Computed values

According to WC, Au3Mg4 (I4/mmm, #139) (+3.6% biaxial strain in the (110) plane) has a density of states within about 0.2 eV of the Fermi level of 0.322 states/eV per atom. According to DFT (PBEsol), AgAuB2S4 (I-4, #82) has a hole mass (harmonic mean over directions) of 0.690 m_e. According to DFT (PBEsol), Cs2RhCl5 (P4/mmm, #123) has a formation energy of -1.39 eV/atom. At the DSH level, GaBN2 (R3m) shows a calculated band gap of 4.70 eV. According to DFT (PBEsol), SrPbH2O2ClBr (P3m1, #156) (+1.6% uniaxial strain along [11-20]) has a hole mass (harmonic mean over directions) of 1.803 m_e, an energy relative to the unstrained cell of 0.535 meV/atom and a uniaxial stress, positive in tension of 0.651 GPa. At the LAK level, PbZn3Te4 (R3m, #160) (remark: doubtful: it includes the strain energy of another functional's geometry) shows a formation energy of -0.50 eV/atom. At the DFT (PBEsol) level, Mo2RhNi5 (Amm2, #38) shows a density of states within about 0.2 eV of the Fermi level of 0.821 states/eV per atom. According to r2SCAN meta-GGA, Au2Pt7 (P-31m, #162) (on the lattice of Ru2Pt7) has a mean distance to the nearest neighbour of 2.743 Å and a mean distance from the Au site to its 12 nearest neighbours of 2.767 Å. At the HISS+SOC level, YPdAl5 (P4/mmm, #123) shows a calculated band gap of 0.00 eV. At the r2SCAN meta-GGA level, Ba2GdNbO6 (Fm-3m) shows a largest spin moment on one atom of 6.739 μB. At the DFT (PBEsol) level, cubic titanium disulfide (Fd-3m, #227) (-1.6% uniaxial strain along [001]) shows a volume of 18.4 Å³/atom. Measurements on unstrained TiS2 (C2/m) find a volume of 39.12 Å³/atom (diffraction). At the HSE06 hybrid DFT level, cubic STO (Pm-3m, #221) (+1.5% shear strain between [001] and [110]) shows a mean distance to the nearest neighbour of 2.108 Å, a shortest distance from Sr to its first shell of neighbours of 2.742 Å and a longest distance from Sr to its first shell of neighbours of 2.771 Å. At the EAM (force field) level, Fe2Co3 (P3m1, #156) (-1% uniaxial strain along [0001]) shows an energy relative to the unstrained cell of 0.950 meV/atom and a uniaxial stress, positive in tension of -2.713 GPa. At the rev-vdW-DF2 level, Ag2BiF8 (C2/m, #12) shows a mean distance from the Bi site to its 6 nearest neighbours of 2.244 Å. At the DFT (PBEsol) level, AcAgSeO6 (P312, #149) shows a density of states within about 0.2 eV of the Fermi level of 0.878 states/eV per atom. At the PET-OMat-S (machine-learned potential) level, AuInGeSe4 (I-4) (remark: without LO-TO splitting) shows a highest zone-center phonon frequency of 255 cm-1.